Simulation summary

The (100) surface of NiPdO4 (P2/c) was studied in band alignment in G0W0 (on r²SCAN's bands), where its E$_{vac}$ − E$_{VBM}$ at the G0W0 level equals 8.55 eV and its G0W0 electron affinity of the most stable surface equals 6.63 eV.
The (001) surface of TlInBr4Cl2 (C2) was studied in band alignment in G0W0 (on r²SCAN's bands), where its E$_{vac}$ − E$_{VBM}$ at the G0W0 level equals 8.87 eV and its G0W0 electron affinity of the most stable surface equals 5.39 eV.
Within band alignment in G0W0 (on r²SCAN's bands), the (001) surface of GaOCl (P4/nmm) is found to have an E$_{vac}$ − E$_{VBM}$ at the G0W0 level of 10.05 eV and a G0W0 electron affinity of the most stable surface of 4.41 eV.
Bi1 O4 V1 (0 0 1) (Pbcn, orthorhombic) was studied in band alignment in G0W0 (on r²SCAN's bands), where its E$_{vac}$ − E$_{VBM}$ at the G0W0 level equals 8.35 eV and its G0W0 electron affinity of the most stable surface equals 4.42 eV.
The (10-10) surface of wurtzite ZnO (P63mc) was studied in band alignment in G0W0 (on r²SCAN's bands), where its E$_{vac}$ − E$_{VBM}$ at the G0W0 level equals 7.53 eV and its G0W0 electron affinity of the most stable surface equals 4.63 eV. Measurements on the (10-10) surface of ZnO (P63mc) find an ionisation energy of 7.82 eV ((10-10) face) and an electron affinity of 4.6 eV (single crystal, (10-10) face, sputtered and annealed, extrapolated to time zero after annealing, ARUPS).
Br1 La1 O2 Pb1 (0 1 0) (Cmcm, orthorhombic) was studied in band alignment in G0W0 (on r²SCAN's bands), where its E$_{vac}$ − E$_{VBM}$ at the G0W0 level equals 7.16 eV and its G0W0 electron affinity of the most stable surface equals 2.79 eV.
Within band alignment in G0W0 (on r²SCAN's bands), Bi1 Li1 O3 (0 0 1) (C2/m, monoclinic) is found to have an E$_{vac}$ − E$_{VBM}$ at the G0W0 level of 8.09 eV and a G0W0 electron affinity of 5.27 eV.
perovskite KTaO$_3$ (1 0 0) was studied in band alignment in G0W0 (on r²SCAN's bands), where its E$_{vac}$ − E$_{VBM}$ at the G0W0 level equals 5.74 eV and its G0W0 electron affinity of the most stable surface equals 1.84 eV.
F6 Li2 Pb1 (0001) (P$\bar{3}$1m, trigonal) was studied in band alignment in G0W0 (on r²SCAN's bands), where its E$_{vac}$ − E$_{VBM}$ at the G0W0 level equals 12.28 eV and its G0W0 electron affinity of the most stable surface equals 5.07 eV.
Within band alignment in G0W0 (on r²SCAN's bands), In2 O5 P1 (1 0 $\bar{2}$) (P$\bar{1}$, triclinic) is found to have an E$_{vac}$ − E$_{VBM}$ at the G0W0 level of 7.82 eV and a G0W0 electron affinity of the most stable surface of 3.68 eV.
Within band alignment in G0W0 (on r²SCAN's bands), the (0001) surface of MgSeO3 (R-3) is found to have an E$_{vac}$ − E$_{VBM}$ at the G0W0 level of 7.55 eV and a G0W0 electron affinity of 0.51 eV.
Ag1 Ga1 S4 Zn2 (1 0 2) (I$\bar{4}$, tetragonal) was studied in band alignment in G0W0 (on r²SCAN's bands), where its E$_{vac}$ − E$_{VBM}$ at the G0W0 level equals 7.05 eV and its G0W0 electron affinity equals 4.29 eV.
Within band alignment in G0W0 (on r²SCAN's bands), O6 Ta1 Tl1 Zn2 (2$\bar{1}$$\bar{1}$6) (R3, rhombohedral) is found to have an E$_{vac}$ − E$_{VBM}$ at the G0W0 level of 7.43 eV and a G0W0 electron affinity of the most stable surface of 3.95 eV.
The (110) surface of Li2OsO5 (I4mm) was studied in band alignment in G0W0 (on r²SCAN's bands), where its E$_{vac}$ − E$_{VBM}$ at the G0W0 level equals 8.17 eV and its G0W0 electron affinity equals 4.97 eV.
Within band alignment in G0W0 (on r²SCAN's bands), the (010) surface of WO3 (Pnma) is found to have an E$_{vac}$ − E$_{VBM}$ at the G0W0 level of 9.85 eV and a G0W0 electron affinity of the most stable surface of 7.06 eV. Experimentally, WO3 (P21/c) has an electron affinity of 6.4 eV.
Within band alignment in G0W0 (on r²SCAN's bands), the (110) surface of PbSbO2Br (I4mm) is found to have an E$_{vac}$ − E$_{VBM}$ at the G0W0 level of 6.91 eV and a G0W0 electron affinity of the most stable surface of 4.26 eV.